Q: What does PET-OMAD-S (machine-learned potential) give for Ti$_{3}$Rh$_{2}$Cu$_{2}$Al in Pmm2?
A: The volume is 14.2 Å³ per atom.

Q: What does HSE06 give for ZnCdO4 in P21/c?
A: The volume is 11.1 Å³ per atom.

Task: estimate the PET-OMat-S (machine-learned potential) result for Hf$_{2}$CSi in P6$_{3}$/mmc.
Answer: volume 15.6 Å³ per atom

Task: estimate the r2SCAN result for ZrPtZn in P$\bar{6}$2m.
Answer: volume 17.4 Å³ per atom

Q: What does PBEsol give for PrAgPb in P6$_{3}$mc (remark: not the ground state)?
A: The volume is 25.4 Å³ per atom.

Q: What does r2SCAN give for SrCaZnS$_{3}$ in Cmcm?
A: The volume is 23.3 Å³ per atom.

Task: estimate the HISS result for Ni6Au2Sn4BiSb in P1.
Answer: volume 17.2 Å³ per atom

Q: What does PBEsol give for Sc2AlN3 in I4/mmm?
A: The volume is 10.3 Å³ per atom.

Q: What does PET-OMAD-S (machine-learned potential) give for TiNbGe in I4/mmm?
A: The volume is 16.6 Å³ per atom.

Measurements on Pt3Pb (Pm-3m) find a volume of 16.71 Å³/atom (diffraction).
Q: What does HSE06 give for L12 Pt3Pb in Pm-3m?
A: The volume is 17.0 Å³ per atom.

Q: What does PBE0 give for Cs$_{2}$InCl$_{5}$ in I4mm?
A: The volume is 37.9 Å³ per atom.

Task: estimate the r2SCAN result for CsRb$_{3}$KNaAs$_{2}$ in P3m1.
Answer: volume 39.5 Å³ per atom

Q: What does PBEsol give for TiGeO$_{4}$ in Cmmm?
A: The volume is 10.0 Å³ per atom.

Task: estimate the HSE06 result for ZrTiV$_{2}$Mo$_{4}$N$_{8}$ in C2/m.
Answer: volume 9.7 Å³ per atom

Q: What does GFN1-xTB (tight binding) give for InGa$_{2}$BP$_{4}$ in Amm2?
A: The volume is 20.6 Å³ per atom.

Q: What does r2SCAN give for BaCaAs2 in P-6m2?
A: The volume is 31.6 Å³ per atom.

Task: estimate the PET-OMat-S (machine-learned potential) result for InFe3Ir4O14 in R-3m (remark: not the ground state).
Answer: volume 11.0 Å³ per atom

In the lab, Cu2ZnSnS4 (I-4) shows a volume of 20.02 Å³/atom (293 K, diffraction).
Q: What does PBEsol give for CZTS in I$\bar{4}$2m?
A: The volume is 19.4 Å³ per atom.

Experimentally, CsCdBr3 (Pm-3m) has a volume of 30.28 Å³/atom (diffraction).
Q: What does PBEsol give for cubic perovskite cesium cadmium bromide in Pm$\bar{3}$m?
A: The volume is 32.9 Å³ per atom.

Q: What does r2SCAN give for IrSiTe in P2$_{1}$/c?
A: The volume is 19.5 Å³ per atom.

Task: estimate the r2SCAN result for BaSrIn$_{4}$O$_{8}$ in Pm.
Answer: volume 15.3 Å³ per atom

Q: What does LDA give for Nb2RuAl3 in P63/mmc?
A: The volume is 15.0 Å³ per atom.

Task: estimate the PET-OMAD-S (machine-learned potential) result for Ba$_{4}$Zn in I4/m.
Answer: volume 46.9 Å³ per atom

Task: estimate the rev-vdW-DF2 result for Sn$_{2}$Ge$_{2}$SeTe$_{3}$ in Pm.
Answer: volume 28.8 Å³ per atom

Task: estimate the r2SCAN result for Nb4Co3 in P6/mmm.
Answer: volume 14.4 Å³ per atom

Task: estimate the SOGGA result for La$_{2}$Co in R$\bar{3}$m.
Answer: volume 26.8 Å³ per atom

Task: estimate the r2SCAN result for YSc$_{2}$Pd$_{4}$In in R$\bar{3}$m.
Answer: volume 18.6 Å³ per atom

Q: What does r2SCAN give for Ag$_{2}$CuAl$_{2}$ in R$\bar{3}$m?
A: The volume is 15.4 Å³ per atom.

Task: estimate the PBEsol result for Tl$_{2}$WCl$_{4}$Br$_{2}$ in C2/m.
Answer: volume 26.6 Å³ per atom

Task: estimate the PBEsol+D3(BJ) result for Mg$_{2}$Cd$_{4}$SSe$_{5}$ in P1.
Answer: volume 26.4 Å³ per atom

Q: What does r2SCAN give for Zr$_{2}$Pd$_{2}$Cu$_{2}$GaAl in P$\bar{4}$m2?
A: The volume is 15.8 Å³ per atom.

Q: What does PBEsol give for VCrFe10Pd4 in Cmmm (remark: doubtful)?
A: The volume is 12.1 Å³ per atom.